perovskite LaNiO3 in R-3c (under biaxial strain of +3% in the (0001) plane) was studied in rVV10, where its calculated band gap equals 0.00 eV. In the lab, unstrained LaNiO3 (R-3c) shows a band gap of 0 eV (a metal, no gap).

Within DFT-HSE06, ordered Zr0.75Ti0.25As in P3m1 (at 5 gigapascals) is found to have a calculated band gap of 0.00 eV.